According to PET-OMat-S (machine-learned potential), AlBN2 [R3m] (-1% biaxial strain in the (0001) plane) has a lowest ω_opt(Γ) (< 0 if imaginary) of 308.1 1/cm.
According to PET-OMat-S (machine-learned potential), cubic Ag2O has a lowest ω_opt(Γ) (< 0 if imaginary) of 29.06 1/cm.
At the DFT-PBEsol level, InGaPAs [R3m] shows a lowest ω_opt(Γ) (< 0 if imaginary) of 54.32 1/cm.
According to PET-OMat-S (machine-learned potential), HfSnS4 [I41/a] has a lowest ω_opt(Γ) (< 0 if imaginary) of 62.68 1/cm.
At the MEAM (force field) level, MnFeCo3Ni3 [P-4m2] shows a lowest ω_opt(Γ) (< 0 if imaginary) of 141.1 1/cm.
At the DFT-PBEsol level, WC-type NbN shows a lowest ω_opt(Γ) (< 0 if imaginary) of 526.3 1/cm.
At the DFT (LDA) level, ordered Ta0.5Nb0.5N [P4/mmm] shows a lowest ω_opt(Γ) (< 0 if imaginary) of -248.1 1/cm.
At the PET-MAD-S 1.6 (machine-learned potential) level, ordered Cd0.5Hg0.5S [P3m1] shows a lowest ω_opt(Γ) (< 0 if imaginary) of 29.48 1/cm.
According to SevenNet-0 (machine-learned potential), TiNbCu2 [P4mm] has a lowest ω_opt(Γ) (< 0 if imaginary) of 135.1 1/cm.
According to PET-MAD-S 1.6+D3(BJ) (machine-learned potential), Ga2AlB3N6 [Amm2] has a lowest ω_opt(Γ) (< 0 if imaginary) of -144.3 1/cm.
At the PET-OMat-S (machine-learned potential) level, In3Bi [Fm-3m] (on the lattice of Li3Bi) shows a lowest ω_opt(Γ) (< 0 if imaginary) of 144.3 1/cm.
At the PET-MAD-S 1.6 (machine-learned potential) level, AgInAsCl [P3m1] (+2% biaxial strain in the (0001) plane, other dimensions held) shows a lowest ω_opt(Γ) (< 0 if imaginary) of 22.78 1/cm.
At the DFT-PBE level, wurtzite AlN (-1.6% uniaxial strain along [0001]) shows a lowest ω_opt(Γ) (< 0 if imaginary) of 239.4 1/cm.
According to DFT-PBEsol, sinoite (Si2N2O) (+2% uniaxial strain along [001]) has a lowest ω_opt(Γ) (< 0 if imaginary) of 160.5 1/cm, an average ε_∞ of 3.388 and a polarization-averaged long-wavelength refractive index of 1.841. Experimentally, unstrained Si2N2O (Cmc21) has a refractive index of 1.74 (at 589 nm, least principal value).
According to EAM (force field), CoCu3 [P-6m2] has a lowest ω_opt(Γ) (< 0 if imaginary) of 72.20 1/cm.
At the DFT-PBEsol level, ilmenite CdTiO3 [R-3] (+1% biaxial strain in the (0001) plane) shows a lowest ω_opt(Γ) (< 0 if imaginary) of 111.0 1/cm, an average ε_∞ of 5.796, a polarization-averaged long-wavelength refractive index of 2.408 and a birefringence (n_e − n_o) of -0.186.
According to DFT-PBEsol, SiGe [Pmna] (-2% biaxial strain in the (001) plane) has a lowest ω_opt(Γ) (< 0 if imaginary) of 66.71 1/cm.
At the DFT-PBEsol level, δ-TiCu shows a lowest ω_opt(Γ) (< 0 if imaginary) of 202.1 1/cm.
According to DFT-r2SCAN, WAl [Cmmm] has a lowest ω_opt(Γ) (< 0 if imaginary) of 62.96 1/cm.
According to DFT-PBEsol, W2MoSi6 [C222] (+1% biaxial strain in the (001) plane) has a lowest ω_opt(Γ) (< 0 if imaginary) of 155.2 1/cm.
According to EAM (force field), D022 TaAl3 [I4/mmm] (-1% uniaxial strain along [001]) has a lowest ω_opt(Γ) (< 0 if imaginary) of 114.7 1/cm.
At the DFT-r2SCAN level, Ca3SiSe [Imma] (-2% biaxial strain in the (001) plane) shows a lowest ω_opt(Γ) (< 0 if imaginary) of -68.54 1/cm.
At the PET-OMat-S (machine-learned potential) level, Fe3Co2 [I4/mmm] shows a lowest ω_opt(Γ) (< 0 if imaginary) of 164.7 1/cm.
At the PBE+D3(BJ) level, Mo2Se3Te [P3m1] (+0.75% biaxial strain in the (0001) plane) shows a lowest ω_opt(Γ) (< 0 if imaginary) of 29.89 1/cm.
According to GFN1-xTB (tight binding), ordered In0.5Ga0.5N [P3m1] has a lowest ω_opt(Γ) (< 0 if imaginary) of 78.74 1/cm.
According to DFT-PBEsol, Zr2C [R-3m] has a lowest ω_opt(Γ) (< 0 if imaginary) of 188.4 1/cm.
According to DFT-PBEsol, NbWAl6 [P4/mmm] (at 16 GPa) has a lowest ω_opt(Γ) (< 0 if imaginary) of 141.0 1/cm.
At the GFN1-xTB (tight binding) level, Ga6PAs5 [P3m1] shows a lowest ω_opt(Γ) (< 0 if imaginary) of 33.20 1/cm.
According to DFT-r2SCAN, MgCdHg3Se5 [Imm2] has a lowest ω_opt(Γ) (< 0 if imaginary) of 17.33 1/cm.
At the SevenNet-l3i5+D3(BJ) (machine-learned potential) level, Al2CS [R3m] shows a lowest ω_opt(Γ) (< 0 if imaginary) of 134.6 1/cm.
According to DFT-PBEsol, chalcopyrite CuInSe2 (-1.5% biaxial strain in the (001) plane) has a lowest ω_opt(Γ) (< 0 if imaginary) of 55.67 1/cm.
According to PBE+D3(BJ), LuTlPI [R3m] (-1.2% biaxial strain in the (0001) plane) has a lowest ω_opt(Γ) (< 0 if imaginary) of 48.38 1/cm.